How well do first-principles methods describe Th3P4-type La3Te4?

### Resistivity at 300 K
| source | value | notes |
|---|---|---|
| r2SCAN | 260 μΩ cm | calculated |
| PBEsol+SOC | 190 μΩ cm | calculated |
| the Boltzmann equation for a metal (on r2SCAN's electron-phonon coupling, with PBEsol's spin-orbit correction) | 271.7 μΩ cm | calculated |
| expt. | 250 μΩ cm | 300 K |
| expt. | 360 μΩ cm | polycrystal, 295 K, PPMS transport measurement |

### Grüneisen parameter at 300 K
| source | value | notes |
|---|---|---|
| r2SCAN, quasi-harmonic to first order | 2.17 | calculated |
| r2SCAN+rVV10 | 2.04 | calculated |
| PBEsol, quasi-harmonic to first order | 1.96 | calculated |
| a learned potential, quasi-harmonic to first order, on a structure that the potential relaxed and DFT didn't | 2.06 | calculated |
| expt. | 1.76 | 295 K, experimental thermodynamic value from Delaire et al. 2009 |

### Superconducting temperature
| source | value | notes |
|---|---|---|
| r2SCAN, by McMillan's formula | 4.8 K | calculated |
| r2SCAN | 4.7 K | calculated |
| PBEsol+SOC | 2.3 K | calculated |
| PBEsol+SOC, by Allen and Dynes formula | 2.6 K | calculated |
| PBEsol+SOC, by McMillan's formula | 2.5 K | calculated |
| r2SCAN, by Allen and Dynes formula | 5 K | calculated |
| expt. | 5.3 K | Th3P4 type |

### Bulk modulus
| source | value | notes |
|---|---|---|
| PBEsol | 59 GPa | calculated |
| r2SCAN | 54 GPa | calculated |
| r2SCAN+rVV10 | 57 GPa | calculated |
| expt. | 50 GPa | experimental value quoted in Table 1 |

### Debye temperature
| source | value | notes |
|---|---|---|
| PBE | 192 K | calculated |
| r2SCAN0 | 166 K | calculated |
| PBE0 | 171 K | calculated |
| r2SCAN+D3 | 201 K | calculated |
| r2SCAN+rVV10, from the elastic constants | 200 K | calculated |
| revTPSS | 210 K | calculated |
| r2SCAN | 187 K | calculated |
| rev-vdW-DF2 | 205 K | calculated |
| PBEsol | 213 K | calculated |
| LDA | 221 K | calculated |
| rVV10 | 183 K | calculated |
| HSEsol | 205 K | calculated |
| HSE06 | 189 K | calculated |
| HSE06+D3 | 223 K | calculated |
| expt. | 205 K | calorimetric, low-temperature heat capacity |

### Volume
| source | value | notes |
|---|---|---|
| MACE-MPA-0 (machine-learned potential) | 32.6 Å³/atom | calculated |
| HSE06 | 31.91 Å³/atom | calculated |
| PBE0 | 32.12 Å³/atom | calculated |
| PBEsol | 30.85 Å³/atom | calculated |
| r2SCAN0 | 32.45 Å³/atom | calculated |
| r2SCAN | 32.75 Å³/atom | calculated |
| HSE06+D3 | 30.11 Å³/atom | calculated |
| revPBE+D3 | 30.61 Å³/atom | calculated |
| HSEsol | 31.12 Å³/atom | calculated |
| rVV10 | 33.54 Å³/atom | calculated |
| LDA | 30.14 Å³/atom | calculated |
| PBE | 32.51 Å³/atom | calculated |
| BEEF-vdW | 33.22 Å³/atom | calculated |
| SCAN | 32.51 Å³/atom | calculated |
| expt. | 31.88 Å³/atom | diffraction |
| expt. | 31.79 Å³/atom | diffraction |